mBJ gives wolframite WNiO4 (+1.5% equibiaxial strain in (001)) a highest spin moment of any atom of 1.808 μ_B. In the lab, unstrained WNiO4 (P2/c) shows an ordered moment of 2.25 μB (single crystal, for Ni, single-crystal neutron diffraction).
DFT (LDA) gives MnP-type FeAs in Pnma, #62 a highest spin moment of any atom of 0.915 μ_B. Experimentally, FeAs (Pnma) has an ordered moment of 0.51 μB (MnP type, for Fe, double-helix order).
DFT-PBE predicts that Nb5CrRu10B4 in P4/m has a highest spin moment of any atom of 1.630 μ_B.
PBE+U predicts that Co5MgF12 in Cmmm, #65 has a highest spin moment of any atom of 2.790 μ_B.
RPBE gives a 2D form of CrBr3 a highest spin moment of any atom of 3.177 μ_B.
BLYP gives Ca2MgNiO6 in P4/mmm (remark: doubtful) a highest spin moment of any atom of 0.416 μ_B.
DFT-PBE gives MnBr2 in C2/m (at 0.5 GPa) a highest spin moment of any atom of 4.281 μ_B. As measured, MnBr2 (CdI2 type, P-3m1) at ambient pressure has an ordered moment of 5 μB (for Mn).
DFT-HSE06 predicts that IrMn4Li7O12 in C2, #5 has a highest spin moment of any atom of 3.703 μ_B.
PBE+U predicts that TiEuGe3O9 in P-6c2, #188 has a highest spin moment of any atom of 6.740 μ_B.
DFT-PBEsol predicts that TaFeO4 in P2/c, #13 has a highest spin moment of any atom of 3.969 μ_B and an energy relative to the P21/c phase of -40.82 meV/atom. In experiments on TaFeO4 (P42/mnm), the ordered moment is 2.96 μB (for Fe, 77 K).
DFT-r2SCAN predicts that AlNiCa2O5 in Ima2, #46 has a highest spin moment of any atom of 1.090 μ_B.
DFT (LDA) predicts that Ti3VO8 in C222, #21 has a highest spin moment of any atom of 0.802 μ_B.
DFT-r2SCAN predicts that Sr2FeGaF9 in P21 has a highest spin moment of any atom of 3.680 μ_B.
DFT-PBE predicts that CuIrF8 in Imm2, #44 (ε_[100] = -1.5%, uniaxial) has a highest spin moment of any atom of 1.180 μ_B.
DFT-PBE predicts that GdPtSb in F-43m has a highest spin moment of any atom of 6.973 μ_B.
DFT-r2SCAN predicts that InMnAgF6 in P321, #150 has a highest spin moment of any atom of 4.630 μ_B.
PBE+U predicts that Ag8Cu3Co2O10 in Cm has a highest spin moment of any atom of 1.910 μ_B.
DFT-PBEsol predicts that MnTe in I-4m2, #119 has a highest spin moment of any atom of 4.045 μ_B. When MnTe (NiAs type, P63/mmc) is measured, the ordered moment is 5 μB (for Mn).
vdW-DF-cx gives Mn3CoLi2O8 in R3m, #160 a highest spin moment of any atom of 2.617 μ_B.
DFT-PBEsol gives ZrVN2Cl in F222, #22 a highest spin moment of any atom of 1.212 μ_B.
DFT-PBE predicts that a sheet of InCr2FeO4Cl4 (remark: not the ground state) has a highest spin moment of any atom of 3.667 μ_B.
PBE+U gives VMn3O4F3 in R3, #146 a highest spin moment of any atom of 4.610 μ_B.
DFT-PBEsol gives RuLaBa2O6 in R-3, #148 (under 10 GPa) a highest spin moment of any atom of 1.857 μ_B. As measured, RuLaBa2O6 (P-1) at ambient pressure has an ordered moment of 1.96 μB (powder, for Ru, neutron diffraction).
PBE+U gives pyrochlore Ni2Hg2OF6 a highest spin moment of any atom of 1.840 μ_B.
DFT-r2SCAN gives 1T-VCl2 in P-3m1, #164 (remark: not the ground state) a highest spin moment of any atom of 2.563 μ_B.
DFT-r2SCAN gives MnLi2RbO3 in Pmmn, #59 a highest spin moment of any atom of 3.540 μ_B.
DFT (LDA) gives Cr2OSCl2 in Pmm2, #25 (constrained to the Cr2OSBr2 lattice) a highest spin moment of any atom of 3.231 μ_B.
DFT-PBE gives MnHfSr2O6 in P4/mmm, #123 (ε_[001] = -3%, uniaxial) (remark: not the ground state) a highest spin moment of any atom of 2.721 μ_B and an axial stress under uniaxial loading (tensile positive) of -10.41 GPa.
DFT-PBE gives Fe2CrCGe in Cmcm a highest spin moment of any atom of 0.970 μ_B.
DFT-r2SCAN gives Li3V2SbO6 in C2/m a highest spin moment of any atom of 2.520 μ_B.
PBE+U predicts that VHg2O4 in Fd-3m, #227 has a highest spin moment of any atom of 0.000 μ_B.
DFT (LDA) predicts that MnTiSr2O6 in Fm-3m, #225 (+2.4% equibiaxial strain in (001)) has a highest spin moment of any atom of 2.520 μ_B, a strain energy of 15.06 meV/atom and an average in-plane stress (tensile positive) of 9.050 GPa.